Calculated properties

Q: What does MACE-MPA-0 (machine-learned potential) give for a neutral K vacancy defect (VK) in rhombohedral KNbO3 (35-atom cell, chemical potentials of the pure elements)?
A: The defect formation enthalpy ΔH_f is 3.60 eV.

Task: estimate the DFT-r2SCAN result for TaWSi4 [Cmmm, orthorhombic].
Answer: DOS near E_F (about ±0.4 eV) 0.235 states/eV per atom

Q: What does HSE06@PBE give for α-BeO(10-10) (slab thickness = 4.7 Å)?
A: The theoretical E_g^dir is 7.062 eV.
As measured, bulk BeO (wurtzite, P63mc) has a band gap of 10.6 eV.

Q: What does DFT-PBE give for TaNbBi2 [Pc, monoclinic]?
A: The average distance from Nb to its 6 nearest neighbors is 2.890 Å and the average distance from Ta to its 6 nearest neighbors is 2.889 Å.

Q: What does DFT-PBEsol give for a substitutional As atom (AsC) in lonsdaleite (C) [P63/mmc, hexagonal] (1 out of 48)?
A: The substitution energy is 9.48 eV.

Task: estimate the HSE06@PBE result for a nanosheet of InGaS2 [R3m, rhombohedral] (3-layer-thick film) (remark: doubtful).
Answer: ionization energy 6.70 eV

Q: What does DFT-PBEsol give for InAlSb2(11-20) [R3m, rhombohedral] (slab thickness = 6.7 Å) (remark: doubtful)?
A: The work function φ is 4.72 eV.

Task: estimate the DFT-PBE result for NiAu(110) [P4/mmm, tetragonal] (slab thickness = 8.3 Å).
Answer: work function φ 5.10 eV